AuCuMn2Sb2 (Cm) by MACE-MPA-0 (machine-learned potential) => V/N 20.8 Å^3/atom
TiTaNb2N4 (#156), -1.5% biaxial strain in the (0001) plane by r²SCAN => V/N 10.1 Å^3/atom
ordered TiSi0.5Ge0.5 (#47), +3% biaxial strain in the (001) plane by PET-OMat-S (machine-learned potential) => V/N 15.6 Å^3/atom
YAg3Si2 (#191) by MACE-MPA-0 (machine-learned potential) => V/N 19.1 Å^3/atom
Ba3SnTi2O9 (#38) by r²SCAN => V/N 13.4 Å^3/atom
Ru5Ni3 (Pmm2), -3.6% biaxial strain in the (001) plane by GGA-PBEsol => V/N 11.9 Å^3/atom
PtCo5Si3 (Amm2) by r²SCAN (remark: doubtful) => V/N 11.9 Å^3/atom
anatase (TiO2), at 6 GPa by GGA-PBEsol => V/N 11.0 Å^3/atom [lab value: TiO2 (I41/amd) at ambient pressure: volume = 11.36 Å³/atom (diffraction)]
ordered Co2Si0.75Ge0.25 (#6), spins ferromagnetic by GGA-PBE => V/N 10.9 Å^3/atom
Cd4BeTe5 (#160) by GGA-PBEsol => V/N 31.8 Å^3/atom
LaTi3Si4 (Pm), -2.4% biaxial strain in the (010) plane by r²SCAN => V/N 17.3 Å^3/atom
Zr2AlC MAX phase (P63/mmc) by SevenNet-0 (machine-learned potential) => V/N 17.6 Å^3/atom